Computed values

chalcopyrite copper indium sulfide [I-42d], +1.5% strain along the [110] axis, no transverse cell relaxation / DFT (PBEsol) / mean distance to the nearest neighbour: 2.348 Å / shortest distance from In to its first shell of neighbours: 2.493 Å / longest distance from In to its first shell of neighbours: 2.498 Å
4H-germanium [P6_3/mmc], (0001)-plane biaxial strain: -2% / DFT (PBEsol) / volume: 22 Å³/atom [experimental value: unstrained Ge (Fd-3m): volume 22.63 Å³/atom (diffraction)]
Sn2HfZrO6 [R3m] / GW (G0W0 from PBE) / theoretical band gap: 3.6 eV
TaNb3Mo2C3 [P3m1] / DFT (PBE) / formation energy: -0.4 eV/atom
LaAuO2 [R-3m], external pressure of 10 GPa / GW (G0W0 from PBE) / theoretical band gap: 3.2 eV
Ru2PtNi [P4mm], (001)-plane biaxial strain: +2.4% / r2SCAN meta-GGA / density of states within about 0.2 eV of the Fermi level: 1.253 states/eV per atom / mean Fermi velocity: 3.693 10⁵ m/s / energy relative to the unstrained cell: 17.02 meV/atom / mean in-plane stress, positive in tension: 8.463 GPa
SiGe [P3m1] / DFT (PBE) / lowest optical phonon at the zone centre (negative if imaginary): 64.73 cm⁻¹
ReRu9 [P-6m2], +1% biaxial strain in the (0001) plane / MACE-MPA-0 (machine-learned potential) / volume: 14 Å³/atom
NiGe [P63/mmc] / r2SCAN meta-GGA / formation energy: -0.2 eV/atom
ditantalum silicide [I4/mcm], (100)-plane biaxial strain: +2% / MACE-MPA-0 (machine-learned potential) / energy relative to the unstrained cell: 13.76 meV/atom / mean in-plane stress, positive in tension: 6.727 GPa
V5CN4 [R-3m] / r2SCAN meta-GGA / volume: 9 Å³/atom
Ta3W2Ru5 [P2/m], -1% biaxial strain in the (001) plane / MACE-MPA-0 (machine-learned potential) / energy relative to the unstrained cell: 4.548 meV/atom / mean in-plane stress, positive in tension: -4.702 GPa
WMo3S8 [Pmm2], (010)-plane biaxial strain: +1% / HSE06@PBE / theoretical band gap: 1.2 eV
spinel MgRh2O4 / DFT (PBEsol) / density: 6.302 g/cm³ / mean distance to the nearest neighbour: 2.018 Å / lattice constant a: 8.527 Å / mean distance from the Rh site to its 6 nearest neighbours: 2.043 Å [experimental value: a = 8.51 Å (spinel)]
Ag2TaNbO6 [R3], at 6 GPa / GLLB-SC / electron effective mass: 0.68 m_e
cuprite-type silver(I) oxide, uniaxial [110] strain of +1.5% / DFT (PBE) (remark: without LO-TO splitting) / highest zone-center phonon: 519 cm-1 [experimental value: unstrained Ag2O (Pn-3m): highest zone-centre phonon 540 cm⁻¹ (powder, 300 K, far-infrared absorption)]
hexagonal diamond Si [P63/mmc], -1% uniaxial strain along [1-100] / PET-OMat-S (machine-learned potential) (remark: without LO-TO splitting) / highest zone-center phonon: 509 cm-1 [experimental value: unstrained Si (4-layer polytype, P63/mmc): highest zone-centre phonon 516 cm⁻¹ (powder, Raman at room temperature)]
stannite Cu2HgGeS4, under biaxial strain of +2.25% in the (001) plane, other dimensions fixed / r2SCAN meta-GGA / mean distance to the nearest neighbour: 2.335 Å / shortest distance from Hg to its first shell of neighbours: 2.613 Å / longest distance from Hg to its first shell of neighbours: 2.613 Å
InVSe4 [P21/c], +1% uniaxial strain along [010], other dimensions held / MACE-MPA-0 (machine-learned potential) / energy relative to the unstrained cell: 0.657 meV/atom / uniaxial stress, positive in tension: 0.914 GPa
Mg2Zn3O5 [Imm2], uniaxial [100] strain of -1% / MACE-MPA-0 (machine-learned potential) / volume: 12 Å³/atom
D022 NbGa3 / DFT (PBE) / lowest optical phonon at the zone centre (negative if imaginary): 81.59 cm⁻¹
sodium tetrafluoroaurate [I4/mcm] / DFT (PBE) (remark: doubtful) / hole mass (harmonic mean over directions): 2.412 m_e
CsCl-type iron monoaluminide / DFT (PBEsol) / density: 5.968 g/cm³ / mean distance to the nearest neighbour: 2.465 Å / lattice constant a: 2.846 Å / mean distance from the Fe site to its 8 nearest neighbours: 2.465 Å [experimental value: density 5.6 g/cm³, a = 2.908 Å (CsCl type, powder diffraction)]
YScGaN3 [P3m1] / PET-OMAD-S (machine-learned potential) / shear modulus (Hill average): 72.50 GPa / Young's modulus (Hill average): 192.6 GPa / elastic constant C11: 333.8 GPa / elastic constant C12: 138.7 GPa / elastic constant C13: 92.58 GPa / elastic constant C33: 365.9 GPa
Co3NiCu [R3m], uniaxial [0001] strain of +1.6% / RPBE / theoretical band gap: 0.0 eV
CoFeNi2 [P4mm], uniaxial [001] strain of +2% / DFT (PBE) / magnetic moment: 1.4 μB/atom
germanium monosulfide, nanosheet / MACE-MPA-0 (machine-learned potential) (remark: without LO-TO splitting) / highest zone-center phonon: 303 cm-1
Ge2TeSe [P4/mmm] / rev-vdW-DF2 / volume: 25 Å³/atom
Pd2Ir2GeSi3 [Pm] / r²SCAN+rVV10 / density of states within about 0.2 eV of the Fermi level: 0.209 states/eV per atom
Fe3Co4 [R-3m], uniaxial [11-20] strain of +0.8% / SevenNet-0 (machine-learned potential) / volume: 11 Å³/atom
Ca2OF2 [Cmmm] / SevenNet-l3i5 (machine-learned potential) / volume: 15 Å³/atom
LiAgF2 [R-3m], uniaxial [1-100] strain of -1% / RPBE / volume: 14 Å³/atom